Simulation summary

NiPS3 in C2/m; rVV10; spin moment of Ni: 1.18 μB [expt.: ordered moment 1.05 μB (monoclinic layered honeycomb, for Ni, quoted from earlier experiment)]